First-principles data

## NbMoReS6, neutral missing S atom (v_S) (next to 1 Mo and 2 Re) in a sheet, 27-atom host supercell
DFT (r2SCAN) results
thickness between the outermost atoms: 3.213 Å
mean outward NN displacement Δr around the defect: -0.013 Å
maximum host-atom displacement Δr_max: 0.089 Å

## (110) bcc indium surface, t_film = 8.1 Å
optB88-vdW results
γ_surf: 0.43 J/m²
experiment: In (I4/mmm): mean surface energy 0.6 J/m²

## dhcp Al (P63/mmc), (0001) surface, 11.7 Å film
EAM (force field) results
γ_surf: 0.91 J/m²
experiment: Al (fcc, Fm-3m): mean surface energy 1.1 J/m²

## Mo4IrPt3 (Pmm2, #25)
PET-MAD-S 1.6 (machine-learned potential) results
bulk modulus: 251 GPa

## TiCrBr6, 2D sheet
DFT (PBE) results
maximum local spin moment: 2.865 μ_B

## (110) CsCl-type SiRu surface (Pm-3m, #221), t_film = 8.2 Å
DFT (PBE) results
remark: doubtful: it includes the strain energy of another functional's geometry
γ_surf: 1.57 J/m²

## NbSbO5 (Cc, #9), neutral missing O atom (v_O) (next to 2 Sb), 28-atom supercell, elemental reference states
DFT (PBE) results
defect formation energy: 1.90 eV

## HfSn2SSe5 (Cm, #8), 2D sheet, 2 monolayers
PBE+D3(BJ) results
remark: doubtful
E_vac − E_CBM: 5.48 eV

## Li8Ag4BiSb3 (P-43m)
MACE-MPA-0 (machine-learned potential) results
ΔEf: -0.43 eV atom⁻¹

## CaBeTiPb2 (P4/nmm), (100) surface, 4.5 Å film
DFT (PBE) results
E_vac − EF: 3.72 eV

## Hf2SnS6 (C2/m, #12), 2D sheet, 1 layer thick
rev-vdW-DF2 results
average electron effective mass: 0.49 m₀

## corundum-type titanium(III) oxide
DFT (PBEsol) results
V/N: 10.2 Å3/atom
experiment: volume 10.44 Å³/atom (diffraction)

## Ga2InAl2N5 (Cm)
DFT (PBEsol) results
remark: doubtful
average electron effective mass: 0.30 m₀

## HfO2 (Pca21), (100) surface, 13.2 Å film
DFT (r2SCAN) results
E_vac − E_CBM: 2.72 eV
experiment: HfO2 (phase not stated): electron affinity 2.7 eV

## YSc5In2N8 (R3m, #160), Si-on-N substitution (Si_N) (site 7 of 8), substituted fraction x = 1/24
DFT (PBE) results
calculated occupied-unoccupied gap: 0.049 eV

## Si7CGe6 (R3m), neutral Si vacancy (site 3 of 7), 42-atom cell
DFT (r2SCAN) results
mean density of states in a window of roughly ±0.4 eV centred on EF: 0.209 states/eV per atom